First-principles data

Compound	Symmetry	System	Functional	Remark	Result	experimental value
PdInO2	P63/mmc	-	PBEsol	-	incompressibility 143 GPa	-
Sc₂InYN₄	No. 12	-	v2-sregTM	-	calculated lowest direct band-gap energy E_dir 1.371 eV	-
Au₇Rh	No. 225	-	PET-OMat-S (machine-learned potential)	-	mean atomic volume 17 Å^3/atom	-
tetragonal HfO₂	-	(001) plane strained biaxially by -3.6%	PET-OMAD-S (machine-learned potential)	-	E_strain 54.65 meV atom⁻¹; ⟨σ∥⟩ (tension positive) -23.59 GPa	-
GaAsO4	F-43m	-	PBEsol	-	softest optical mode frequency at q = 0 (negative if unstable) -151.3 cm⁻¹; average high-frequency dielectric constant 2.386; isotropically averaged refractive index n(λ → ∞) 1.545; optical anisotropy Δn (ne − no) 0.000	-
CuBi₃O₆	No. 10	-	r2SCAN	-	mean atomic volume 15 Å^3/atom	-
Ti2NiAu	P4mm	+2.4% biaxial strain in the (100) plane	MACE-MPA-0 (machine-learned potential)	-	mean atomic volume 16 Å^3/atom	-
La₃Tl₃Se₂STe₃	No. 8	-	OFR2	-	mean atomic volume 33 Å^3/atom	-
WTi3Si4	Pmm2	-	vdW-DF3-opt2	doubtful: it includes the strain energy of another functional's geometry	enthalpy of formation -0.4 eV/atom	-
ordered CuAl₀.₅Ga₀.₅SSe	No. 5	-	HSE06	-	calculated energy gap 2.2 eV	-
α-cristobalite SiO₂	-	-	rigid-ion Morse (force field)	-	mean atomic volume 13 Å^3/atom	volume 14.40 Å³/atom (338 K, diffraction)
Al₂Te₃	No. 44	-	MVS	-	calculated energy gap 1.8 eV	Al2Te3 (phase not stated): band gap 2.4 eV
Mg₃PtAu₂	No. 123	-	PBEsol	without LO-TO splitting	ω_max(Γ) 296 cm⁻¹	-
BeGa₂SiN₄	No. 121	-	PBEsol	-	softest optical mode frequency at q = 0 (negative if unstable) 217.7 cm⁻¹; average high-frequency dielectric constant 5.170; isotropically averaged refractive index n(λ → ∞) 2.274; optical anisotropy Δn (ne − no) 0.023	-
Zr₅WC₃	No. 156	-	MACE-MPA-0 (machine-learned potential)	-	c44 30.83 GPa; Poisson's ratio (Voigt–Reuss–Hill average) 0.313; longitudinal wave speed cL in a polycrystal 4.926 km s⁻¹; transverse elastic wave velocity in the polycrystal 2.569 km s⁻¹; ΘD (elastic) 338.3 K	-
BaPdTe	F-43m	-	PBEsol	-	softest optical mode frequency at q = 0 (negative if unstable) 55.08 cm⁻¹	-
BaMnWO₆	No. 149	uniaxial strain ∥ [11-20]: -1%	HSE06	-	softest optical mode frequency at q = 0 (negative if unstable) 73.52 cm⁻¹	-
SnHgSe₂	No. 59	-	r2SCAN	doubtful: it includes the strain energy of another functional's geometry	enthalpy of formation -0.2 eV/atom	-
AgHS	Aem2	+1.5% biaxial strain in the (100) plane	HSE06+D3	-	unit-cell parameter a 4.605 Å; b-axis lattice constant 7.686 Å; lattice parameter c 6.515 Å; ρ 4.059 g/cm3; ⟨dNN⟩ 1.689 Å; shortest Ag–neighbor distance in the first coordination shell 2.371 Å	-
Ga₂AlN₂Sb	No. 8	-	r2SCAN+SOC	-	mean atomic volume 15 Å^3/atom	-
ScAuO2	P63/mmc	+0.5% biaxial strain in the (0001) plane	PBEsol	-	mean atomic volume 14 Å^3/atom	-
ordered Cd₀.₁₂₅Zn₀.₈₇₅S	No. 156	-	r2SCAN	-	softest optical mode frequency at q = 0 (negative if unstable) 29.03 cm⁻¹; orientation-averaged phonon thermal conductivity at 300 K 13.80 W/(m·K); in-plane (⊥ c) lattice thermal conductivity at 300 K 15.78 W/(m·K); mean κ_lat of the monoisotopic crystal at T = 300 K 14.82 W/(m·K)	-
Li2HfI6	R-3	-	PET-OMat-S+D3(BJ) (machine-learned potential)	-	incompressibility 16 GPa	-
TiSiC2	Cm	-	r2SCAN	-	electron band mass 0.66 m0	-